| formula | symmetry | system | functional | remark | mean atomic volume [Å³ per atom] | measured |
|---|---|---|---|---|---|---|
| orthorhombic Cs4Zn4AsP3 | #44 | - | MACE-MPA-0 (machine-learned potential) | - | 30 | - |
| orthorhombic Ge2SiC | #25 | (001)-plane biaxial strain: -1.5% | PET-MAD-S 1.6 (machine-learned potential) | doubtful: it relaxed to a cell whose proportions differ from the given one's by over 8% | 16 | - |
| rhombohedral ScF3 | #167 | - | PBEsol | - | 16 | ScF3 (Pm-3m): volume = 16.15 Å³/atom (300 K, diffraction) |
| cubic ordered Ta0.5Nb0.5V2 | #216 | - | HSE06 | - | 15 | - |
| TiSiO4 | Cmmm | - | r²SCAN+rVV10 | - | 9 | - |
| Cd2HgZnTe4 | P3m1 | - | HISS | - | 33 | - |
| trigonal MgSnSeO6 | #149 | - | r2SCAN | - | 11 | - |
| Ta2Ga | I4/mmm | - | optB86b-vdW | - | 17 | - |
| SeO2 | C2/c | - | r²SCAN+D3(BJ) | doubtful: it relaxed to a cell whose proportions differ from the given one's by over 8% | 15 | SeO2 (P42/mbc): volume = 14.58 Å³/atom (139 K, diffraction) |
| tetragonal Y2ZrP3 | #139 | - | PBEsol | - | 20 | - |
| trigonal CsTiO6Cl | #149 | (0001)-plane biaxial strain: +1.2% | r²SCAN-L | - | 16 | - |
| hexagonal Ti4InSiN2 | #187 | - | HSE06 | - | 13 | - |
| tetragonal FeRh3Al2 | #123 | - | r2SCAN | - | 13 | - |
| K2Tl2Se3S | Fmm2 | - | r2SCAN | - | 29 | - |
| trigonal Ga2Al4P3As3 | #156 | - | PET-MAD-S 1.6 (machine-learned potential) | - | 22 | - |
| cubic CdSe | #225 | - | PET-OMAD-S (machine-learned potential) | - | 22 | CdSe (P63mc): volume = 28.05 Å³/atom (diffraction) |
| cubic Cd4SnSiO8 | #216 | - | optB86b-vdW | - | 13 | - |
| orthorhombic BaScAgS2Se | #63 | - | rev-vdW-DF2 | - | 24 | - |
| tetragonal La2PtGa | #123 | - | PET-OMat-S (machine-learned potential) | - | 26 | - |
| hexagonal VCu2 | #191 | - | r2SCAN | - | 12 | - |
| Cs2Cu2Cl2IBr | Amm2 | - | r²SCAN+D4 | - | 31 | - |
| B20 PtAl | - | (111)-plane biaxial strain: -0.8% | CHGNet 0.3.0 (machine-learned potential) | - | 15 | - |
| hexagonal NbB2 | - | (10-10)-plane biaxial strain: +1.6% | HSE06 | - | 9 | - |
| Rb2BeO2 | Ibam | - | BEEF-vdW | - | 18 | - |
| cubic perovskite CaZrO3 | - | - | MACE-MPA-0 (machine-learned potential) | - | 14 | volume = 12.99 Å³/atom (diffraction) |
| AgScSe2 | R-3m | - | PET-OMat-S (machine-learned potential) | - | 27 | - |
| KLiIn2Se4 | I-4 | - | PBEsol | - | 29 | - |
| tetragonal NaZnCdGaO4 | #82 | - | HSE06 | - | 13 | - |
| Cs2MgPbSe4 | I-42m | - | r²SCAN+SOC | - | 34 | - |
| Cr3Si-type V3Ge | - | -1% uniaxial strain parallel to [001] | rVV10 | - | 14 | unstrained V3Ge (Pm-3n): volume = 13.55 Å³/atom (diffraction) |
| spinel ZnGa2O4 | #227 | -0.5% uniaxial strain parallel to [111] | PBEsol | - | 10 | - |
| tetragonal Hg4S2SeTe | #82 | - | optB88-vdW | - | 30 | - |